Calculated properties

formula	symmetry	functional	remark	result	measured
ordered Cd0.25Zn0.75MnS2	P-4, no. 81	r2SCAN	-	maximum local moment m_max 4.14 μ_B; saturation magnetisation μ_0M_s 0.00 T; lowest energy among non-FM spin configurations, referenced to FM -109 meV per magnetic atom	-
HfK2Te2Cl	P-3m1, no. 164	r2SCAN+rVV10	the magnetic order is undecided	maximum local moment m_max 0.09 μ_B; saturation magnetisation μ_0M_s 0.01 T; magnitude of the spin polarisation of the Fermi-level density of states 15 %; lowest energy among non-FM spin configurations, referenced to FM 1 meV per magnetic atom	-
Ag4Mn	I4/m, no. 87	r2SCAN	-	maximum local moment m_max 4.32 μ_B; saturation magnetisation μ_0M_s 0.60 T; magnitude of the spin polarisation of the Fermi-level density of states 15 %; lowest energy among non-FM spin configurations, referenced to FM 65 meV per magnetic atom	-
VH2	I4/mmm	r2SCAN	-	maximum local moment m_max 1.32 μ_B; saturation magnetisation μ_0M_s 0.00 T; magnitude of the spin polarisation of the Fermi-level density of states 0.00 %; lowest energy among non-FM spin configurations, referenced to FM -143 meV per magnetic atom	-
V2GaNa3O4	C2/m, no. 12	r2SCAN	-	maximum local moment m_max 1.52 μ_B; saturation magnetisation μ_0M_s 0.00 T; magnitude of the spin polarisation of the Fermi-level density of states 0.00 %; lowest energy among non-FM spin configurations, referenced to FM -37 meV per magnetic atom	-
FeHg3S4	Pmm2, no. 25	r2SCAN	-	maximum local moment m_max 3.27 μ_B; saturation magnetisation μ_0M_s 0.00 T; lowest energy among non-FM spin configurations, referenced to FM -99 meV per magnetic atom	-
AlZnCuAgS4	I-4, no. 82	r2SCAN+rVV10	the magnetic order is undecided	maximum local moment m_max 0.21 μ_B; saturation magnetisation μ_0M_s 0.00 T; magnitude of the spin polarisation of the Fermi-level density of states 0.00 %; lowest energy among non-FM spin configurations, referenced to FM -3 meV per magnetic atom	-
nickel tantalate	Pbcn, no. 60	r2SCAN+U	-	maximum local moment m_max 1.71 μ_B; saturation magnetisation μ_0M_s 0.00 T; lowest energy among non-FM spin configurations, referenced to FM -4 meV per magnetic atom	NiTa2O6 (P42/mnm): ordered moment = 1.93 μB (for Ni, at 2 K, by neutron diffraction, on a powder)
Lu4Bi3	I-43d	r2SCAN+rVV10	-	maximum local moment m_max 0.34 μ_B; saturation magnetisation μ_0M_s 0.17 T; magnitude of the spin polarisation of the Fermi-level density of states 5 %; lowest energy among non-FM spin configurations, referenced to FM 25 meV per magnetic atom	-
NiCo2	I4/mmm, no. 139	r2SCAN	-	maximum local moment m_max 1.98 μ_B; saturation magnetisation μ_0M_s 1.62 T; magnitude of the spin polarisation of the Fermi-level density of states 64 %; lowest energy among non-FM spin configurations, referenced to FM 64 meV per magnetic atom	-
MoF3	R32	r2SCAN+U	-	maximum local moment m_max 1.74 μ_B; saturation magnetisation μ_0M_s 0.00 T; lowest energy among non-FM spin configurations, referenced to FM -30 meV per magnetic atom	MoF3 (distorted ReO3 type, R-3c): ordered moment = 3 μB (for Mo)
Ba2Ta6Nb9O32	R-3	r2SCAN	the magnetic order is undecided	maximum local moment m_max 0.07 μ_B; saturation magnetisation μ_0M_s 0.01 T; magnitude of the spin polarisation of the Fermi-level density of states 10 %	-
CsMo3O8	P-3m1	r2SCAN+U	-	maximum local moment m_max 1.65 μ_B; saturation magnetisation μ_0M_s 0.00 T; lowest energy among non-FM spin configurations, referenced to FM -10 meV per magnetic atom	-
Ag2Zn2FeP3O12	Cc, no. 9	PBEsol	-	maximum local moment m_max 3.68 μ_B; saturation magnetisation μ_0M_s 0.00 T; lowest energy among non-FM spin configurations, referenced to FM -31 meV per magnetic atom	-
Mn2AgLaSr3O9	P3, no. 143	r2SCAN+U	the magnetic order is undecided	maximum local moment m_max 2.60 μ_B; saturation magnetisation μ_0M_s 0.00 T; lowest energy among non-FM spin configurations, referenced to FM -3 meV per magnetic atom	-
Sn2Co3V2	I4/mmm, no. 139	r2SCAN	the magnetic order is undecided	maximum local moment m_max 1.63 μ_B; saturation magnetisation μ_0M_s 0.01 T; magnitude of the spin polarisation of the Fermi-level density of states 0.00 %; lowest energy among non-FM spin configurations, referenced to FM -1 meV per magnetic atom	-